LDA gives lanarkite-type Pb2MoO5 an average electron effective mass of 1.09 m_e. GGA-PBEsol gives a sheet of MoSe2 (on the lattice of MoS2) a VBM depth below vacuum of 5.20 eV. PET-OMat-S (machine-learned potential) predicts that Ta4Si3Ge [Pmmm] has a lowest zone-center optical phonon frequency (negative if imaginary) of -97.78 cm-1. Experiment gives unstrained TiO2 (anatase, I41/amd) a hole mass of 0.8 m_e (298 K). GFN1-xTB (tight binding) gives TiO2 [P6_222] (ε_biax = +2% in the (10-10) plane, all other strains zero) (remark: doubtful) a hole conductivity effective mass (directional harmonic mean) of 2.703 m_e. PBE+U gives 4H-BaMnO3 [P6_3/mmc] ((11-20) plane strained biaxially by +3%) (remark: not the ground state) a magnetization M of 0.60 μ_B/atom. r²SCAN gives Mg2CdZnO4 [Pm] (+3.38% shear, axes [001] and [010]) an average electron effective mass of 0.26 m_e. GGA-PBEsol predicts that BaSrHf2O6 [P4/mmm] (remark: doubtful) has a hole conductivity effective mass (directional harmonic mean) of 1.187 m_e. LDA predicts that Sn3N2P2 [P2_1/m] has an atomic volume of 20.6 Å³/atom. GGA-PBEsol gives Sr2HfZrO6 [I4/m] (on the lattice of Sr2HfTiO6) a mean NN distance of 2.118 angstrom and a ⟨d⟩ from the Zr site to its 6 NNs of 2.040 angstrom. In the lab, BaSrTi2O6 (alloy, Pm-3m) shows a smallest direct gap of 3.96 eV (film, optical transmittance). HSE03 gives BaSrTi2O6 [P4/mmm] a calculated lowest direct bandgap of 3.254 eV. PBE+D3(BJ) predicts that HfV4S5Se5 [P3m1] (at 4 GPa) has a density of electronic states g(E) within roughly 0.4 eV on either side of the Fermi level of 0.594 states/eV per atom and a maximum spin magnetic moment on a single atom of 0.717 μB. GGA-PBEsol predicts that Sn3GeSi2N8 [Pm] (ε_biax = -3.6% in the (001) plane, all other strains zero) (remark: doubtful) has a hole conductivity effective mass (directional harmonic mean) of 1.660 m_e and a ΔE vs. the undeformed cell of 31.36 meV atom⁻¹. PET-OMAD-S (machine-learned potential) gives ZrTa5C6 [P2/m] a ΔH_f of -0.76 eV/atom. r²SCAN predicts that K2NiGaF7 [Imma] has a magnetization M of 0.00 μ_B/atom. GGA-PBE gives Fe3CuSbP [Pmc2_1] a length of lattice vector a of 3.663 angstrom, a lattice constant b of 7.238 angstrom and a c of 6.089 angstrom. WC predicts that V2MoRu [Fm-3m] has a calculated band-gap energy of 0.00 eV. GGA-PBE predicts that SnGe4Si [P3m1] has a length of lattice vector a of 4.146 angstrom, a c of 10.16 angstrom, a D_calc of 4.799 g/cc, a mean NN distance of 2.495 angstrom, a smallest first-neighbour distance of germanium of 2.416 angstrom and a maximum first-shell bond length around germanium of 2.680 angstrom. Measurements on Ba2Zr6BCl17 (I4/m) find a volume of 25.01 Å³/atom (diffraction). PET-MAD-S 1.6 (machine-learned potential) predicts that Ba2Zr6BCl17 [I4/m] has an atomic volume of 26.1 Å³/atom. r²SCAN predicts that AuInO3 [C2/c] (remark: doubtful: it includes the strain energy of another functional's geometry) has a ΔH_f of -0.94 eV/atom. SevenNet-0 (machine-learned potential) predicts that Cd3F2Br4 [I4/mmm] ((001) plane strained biaxially by +2.4%) has an atomic volume of 32.7 Å³/atom. GGA-PBEsol gives In2AlAs3 [Pm] (uniaxially strained by -2.4% along [100]) an atomic volume of 26.0 Å³/atom. PET-OMat-S (machine-learned potential) gives TiTaRu2 [P4/mmm] a C44 of 82.10 GPa, a ν (Hill average) of 0.353, a longitudinal wave velocity of the polycrystalline aggregate of 5.254 km/s, a transverse wave speed c_T in a polycrystalline solid of 2.507 km/s and a θ_D^el of 338.4 K. PET-OMAD-S (machine-learned potential) predicts that 4H-SiC [P63mc] (started as P63mc (form 1)) has a total energy with respect to the R3m structure of 0.23 meV atom⁻¹. Experiment gives unstrained GaP (F-43m) a volume of 20.24 Å³/atom (diffraction). LDA predicts that zinc-blende GaP [F-43m] (-1% uniaxial strain along [110]) has an atomic volume of 19.8 Å³/atom. In the lab, GaAs (phase not stated) shows a band gap of 1.43 eV (low-temperature grown). GGA-PBE gives GaAs [R-3m] a calculated band-gap energy of 0.00 eV. SevenNet-0 (machine-learned potential) predicts that LaSi2TaO8 [I-4m2] has an atomic volume of 12.1 Å³/atom. HSE06@PBE gives a two-dimensional crystal of SnS2 (+1.6% uniaxial strain along the shortest lattice vector) a calculated lowest direct bandgap of 2.608 eV. Experimentally, CdCl2 (C19, R-3m) has a formation enthalpy of -391.5 kJ/mol (298.15 K). LDA predicts that CdCl2 [P-4m2] has a ΔH_f of -1.16 eV/atom. GGA-PBE predicts that TiPtSi2 [Pmmm] has a density of electronic states g(E) within roughly 0.2 eV on either side of the Fermi level of 0.562 states/eV per atom and an average Fermi velocity of 4.513 10⁵ m/s. r²SCAN gives TiTaNbN3 [P3m1] (P = 5 GPa) a density of electronic states g(E) within roughly 0.2 eV on either side of the Fermi level of 0.392 states/eV per atom. Experiment gives W (Im-3m) a volume of 15.85 Å³/atom (diffraction). GFN1-xTB (tight binding) gives fcc W an atomic volume of 16.8 Å³/atom. PBE+U gives Lu3Eu2Si3 [P6_3/mcm] a calculated band gap on the k-point mesh, which may exceed the true gap (0 if below 0.1 eV) of 0.00 eV.